Formula & Space group & Functional & Result & observed \\
\hline
ZnBaPF & P4/nmm, #129 & HSE06 & calculated min. direct gap 1.22 eV & - \\
InGeSe & R-3m & HSE06 & calculated min. direct gap 0.57 eV & - \\
POBr$_{2}$F & Pnma, #62 & HSE06+D3 & calculated min. direct gap 5.48 eV; ρ 2.94 g/cm^3; energy above the convex hull of competing phases 27 meV per atom & - \\
V$_{2}$Si$_{4}$O$_{11}$ & P$\bar{1}$, #2 & HSE06 & calculated min. direct gap 3.26 eV; ρ 3.25 g/cm^3; energy above the convex hull of competing phases 106 meV per atom & - \\
Mn$_{2}$Ti$_{3}$SnP$_{6}$O$_{24}$ & R3, #146 & HSE06 & calculated min. direct gap 1.62 eV; ρ 3.44 g/cm^3; energy above the convex hull of competing phases 21 meV per atom & - \\
Ag2MnSnS4 & Pmn21 & HSE06 & calculated min. direct gap 1.78 eV; calculated E$_{g}$^SOC 1.78 eV; ρ 4.47 g/cm^3; energy above the convex hull of competing phases -16 meV per atom & density = 4.574 g/cm³ (agmantinite, orthorhombic, natural mineral, from X-ray cell); Ag2MnSnS4 (monoclinic): band gap = 2.0 eV \\
Sc$_{2}$BaO$_{4}$ & C2/c, #15 & HSE06 & calculated min. direct gap 5.60 eV & - \\
KRbSiO$_{3}$ & Ama2, #40 & HSE06 & calculated min. direct gap 5.47 eV & - \\
WN$_{2}$ & P6$_{4}$22, #181 & HSE06 & calculated min. direct gap 1.80 eV & - \\
Cu2ZnSiSeS3 & Cm & HSE06 & calculated min. direct gap 2.28 eV & - \\
MgLi$_{2}$GeO$_{4}$ & Pmn2$_{1}$, #31 & HSE06 & calculated min. direct gap 5.85 eV; calculated E$_{g}$^SOC 5.84 eV & band gap = 5.47 eV (orthorhombic Pmn2_1, powder, 300 K, diffuse reflectance spectroscopy) \\
Sr2PtH6 & Cmce & HSE06 & calculated min. direct gap 2.11 eV & - \\
Cu2MgSiS4 & Pmn21 & HSE06 & calculated min. direct gap 3.06 eV; ρ 3.37 g/cm^3; energy above the convex hull of competing phases -26 meV per atom & band gap = 3.2 eV (orthorhombic), density = 3.392 g/cm³ (orthorhombic, from X-ray cell) \\
GaAuSe$_{2}$ & Cc, #9 & HSE06 & calculated min. direct gap 2.13 eV & - \\
Cr$_{3}$Al$_{3}$Li$_{4}$Sb$_{2}$O$_{16}$ & Cm, #8 & r2SCAN+U & calculated min. direct gap 3.23 eV & - \\
NbCoLaCaO$_{6}$ & Pc, #7 & HSE06 & calculated min. direct gap 3.90 eV & - \\
Ag$_{3}$RbTe$_{2}$ & C2/m, #12 & HSE06 & calculated min. direct gap 1.01 eV & - \\
NbTaO$_{4}$ & C2/m, #12 & HSE06 & calculated min. direct gap 0.71 eV & - \\
Tl2Ge2Se5 & C2/c & HSE06 & calculated min. direct gap 2.25 eV; calculated E$_{g}$^SOC 2.04 eV & Tl2Ge2Se5 (monoclinic): band gap = 2.0 eV \\
CdGeP$_{2}$ chalcopyrite & - & HSE06 & calculated min. direct gap 1.67 eV; calculated E$_{g}$^SOC 1.67 eV & band gap = 1.72 eV (chalcopyrite, 300 K, direct, undoped), band gap = 1.8 eV \\
Li$_{2}$SnO$_{6}$H$_{6}$ & P2$_{1}$/c, #14 & HSE06 & calculated min. direct gap 5.92 eV & - \\
InKO$_{2}$ & R$\bar{3}$m, #166 & HSE06 & calculated min. direct gap 3.87 eV & - \\
Ga$_{2}$Sr$_{2}$O$_{5}$ & Ima2, #46 & HSE06 & calculated min. direct gap 3.43 eV & - \\
CdHgSeS & R3m, #160 & HSE06 & calculated min. direct gap 0.74 eV & - \\